Simulation summary

[PBEsol] orthorhombic SbNi3: density = 9.960 g/cm^3, average nearest-neighbor distance = 2.551 Å, lattice parameter a = 4.220 Å, unit-cell edge length b = 5.255 Å, unit cell dimension c = 4.478 Å, average of the 12 shortest interatomic distances from the Sb site = 2.606 Å; vs experiment: a = 4.301, b = 5.35, c = 4.526 Å (diffraction, on the paper's own axes)
[PBEsol] NaInB2C2 in P-3m1: lattice parameter a = 2.821 Å, unit cell dimension c = 9.433 Å, density = 4.687 g/cm^3, average nearest-neighbor distance = 1.996 Å, smallest first-neighbour distance of carbon = 1.629 Å, longest C–X distance (X = first-shell neighbor) = 1.629 Å